Computed values

rhombohedral CdHfB2O6 (space group R-3) / DFT (r2SCAN) / V/N: 10.9 Å3/atom
orthorhombic GaCu2Y2 (space group Cmmm) / DFT (r2SCAN) / V/N: 19.9 Å3/atom
cubic Mg2Ca6O (space group Fm-3m) / DFT (r2SCAN) / V/N: 29.8 Å3/atom
CsCaZnF6 (space group C2/m) / DFT (r2SCAN) / V/N: 16.4 Å3/atom
tetragonal BaLi2GeTe4 (space group I-42m) / r²SCAN+rVV10 / V/N: 31.7 Å3/atom
CaLa2Zn2 (space group P4/mbm) / DFT (r2SCAN) / V/N: 29.4 Å3/atom
trigonal Ce2H2TeSe (space group P-3m1) / DFT (r2SCAN) / V/N: 20.6 Å3/atom
orthorhombic CuDyS2 (space group Pnma) / DFT (r2SCAN) / V/N: 20.6 Å3/atom [experiment: volume 20.95 Å³/atom (diffraction)]